Ti5Co7 (space group P-3m1, No. 164) was studied in EAM (force field) (remark: without LO-TO splitting), where its top optical phonon equals 402 cm-1.
YScCu2O4 (space group P-3m1) (-1.2% biaxial strain in the (0001) plane) was studied in B3PW91, where its calculated band gap equals 4.17 eV.
Within MACE-MPA-0 (machine-learned potential), langasite-type Ca3Al3Si2TaO14 is found to have a volume of 12.3 Å³/atom.
Within r2SCAN, SnGeSi4N8 (space group I-4, No. 82) (remark: doubtful: two programs disagree under PBEsol) is found to have an energy of formation of -0.78 eV/atom.
Fe4GaAl5 (space group P4/mmm) (spins ferromagnetic) was studied in LDA, where its density of states within about 0.4 eV of the Fermi level equals 0.846 states/eV per atom, its spin polarisation near the Fermi level equals -32.43 % and its largest spin moment on one atom equals 0.707 μB.
Within BEEF-vdW, TiFe2In (space group P4/mmm, No. 123) is found to have a calculated band gap of 0.00 eV.
Within r2SCAN, Mg8SeTe7 (space group Pmm2) is found to have a volume of 32.8 Å³/atom.
Within PET-OMat-S (machine-learned potential), CoAu2In2 (space group P3m1, No. 156) (remark: without LO-TO splitting) is found to have a top optical phonon of 174 cm-1.
IrRh6Cd (space group P4/mmm, No. 123) (on the lattice of IrRh6Zn) was studied in PBEsol, where its elastic constant C44 equals 184.7 GPa, its Poisson's ratio (Hill average) equals 0.292, its longitudinal speed of sound in a polycrystal equals 6.143 km/s, its transverse speed of sound in a polycrystal equals 3.331 km/s and its elastic Debye temperature equals 464.2 K.
Hg3GeO4 (space group P1, No. 1) (-1.5% biaxial strain in the (100) plane) was studied in rev-vdW-DF2, where its calculated smallest direct gap equals 2.057 eV.
Within r2SCAN, NiFeSb2O8 (space group Cmmm, No. 65) (remark: doubtful) is found to have a calculated band gap of 0.00 eV.
Within r2SCAN, Ni5In (space group Cmmm) (spins alternating (100) planes) is found to have a density of states within about 0.4 eV of the Fermi level of 1.290 states/eV per atom, a largest spin moment on one atom of 0.351 μB and an energy relative to the ferromagnetic start of 29.27 meV per Ni atom.
PtCoAl (space group C2/m, No. 12) was studied in PBEsol, where its volume equals 12.9 Å³/atom.
Within r2SCANh+SOC, CH3GeNO (space group Pnma, No. 62) is found to have a calculated band gap of 6.32 eV.
ordered HgS0.2Te0.8 (space group Imm2, No. 44) (+2% biaxial strain in the (010) plane) was studied in r2SCAN, where its energy relative to the unstrained cell equals 5.596 meV/atom and its mean in-plane stress, positive in tension equals 1.329 GPa.
ordered GaSe0.5S0.5 (space group R3m, No. 160) was studied in r2SCAN+D3(BJ), where its lattice constant a equals 3.667 Å, its lattice constant c equals 23.63 Å, its density equals 4.534 g/cm³, its mean distance to the nearest neighbour equals 2.392 Å, its shortest distance from S to its first shell of neighbours equals 2.355 Å and its longest distance from S to its first shell of neighbours equals 2.355 Å.
Within SCAN, Ag3POSe3 (space group Cm, No. 8) (remark: doubtful: it includes the strain energy of another functional's geometry) is found to have an energy of formation of -0.39 eV/atom.
Mo2N (space group I41/amd) was studied in r2SCAN+rVV10, where its volume equals 11.9 Å³/atom. In the lab, Mo2N (I41/amd) shows a volume of 11.76 Å³/atom (diffraction).
Within r2SCAN, Sc2InS (space group R-3m) (-3% uniaxial strain along [1-100]) is found to have a calculated band gap of 0.00 eV.
CaGeS2O8 (space group R-3m, No. 166) was studied in r2SCAN, where its energy of formation equals -1.76 eV/atom.
Pd2AuTl (space group P42/mmc, No. 131) was studied in r2SCAN, where its volume equals 17.4 Å³/atom.
MgB2GeN4 (space group I-42m, No. 121) was studied in PBEsol, where its mean electron mass equals 0.58 m_e.
Within HSE06, EuCuSBr (space group P4/nmm, No. 129) is found to have a largest spin moment on one atom of 6.715 μB.
Within PBEsol, Co2Ag2Ni (space group I4mm, No. 107) is found to have a volume of 12.9 Å³/atom.
FePt3Cu2 (space group P4/mmm) was studied in LDA, where its net moment equals 0.65 μB/atom.
Within PET-OMat-S (machine-learned potential), full-Heusler TiRu2Si (+1% uniaxial strain along [110]) is found to have a volume of 13.5 Å³/atom.
Within SevenNet-0 (machine-learned potential), MoCo2Pt (space group P4/mmm, No. 123) (remark: without LO-TO splitting) is found to have a top optical phonon of 193 cm-1.
Within HSE06+D3(BJ), C2H2N2O (space group Pnma, No. 62) is found to have a calculated smallest direct gap of 5.373 eV and a hole mass (harmonic mean over directions) of 3.533 m_e.
Sc4AsSe3 (space group Cmmm, No. 65) (-1.5% uniaxial strain along [010]) was studied in r2SCAN, where its lattice constant a equals 7.781 Å, its lattice constant b equals 10.80 Å, its lattice constant c equals 3.871 Å, its density equals 5.019 g/cm³, its mean distance to the nearest neighbour equals 2.676 Å and its shortest distance from Se to its first shell of neighbours equals 2.702 Å.
Within HSE06, LiMnBi (space group P4/nmm, No. 129) is found to have a net moment of 0.00 μB/atom.
C2H6Zn (space group P21/c, No. 14) was studied in SevenNet-l3i5+D3(BJ) (machine-learned potential) (remark: doubtful: it relaxed to a cell whose proportions differ from the given one's by over 8%), where its volume equals 9.8 Å³/atom. As measured, C2H6Zn (P21/c) has a volume of 10.61 Å³/atom (150 K, diffraction).
IrCo6Ti5 (space group Cmmm, No. 65) was studied in r2SCAN, where its density equals 8.594 g/cm³, its mean distance to the nearest neighbour equals 2.474 Å, its lattice constant a equals 4.009 Å, its lattice constant b equals 12.03 Å, its lattice constant c equals 6.295 Å and its mean distance from the Ti site to its 12 nearest neighbours equals 2.647 Å.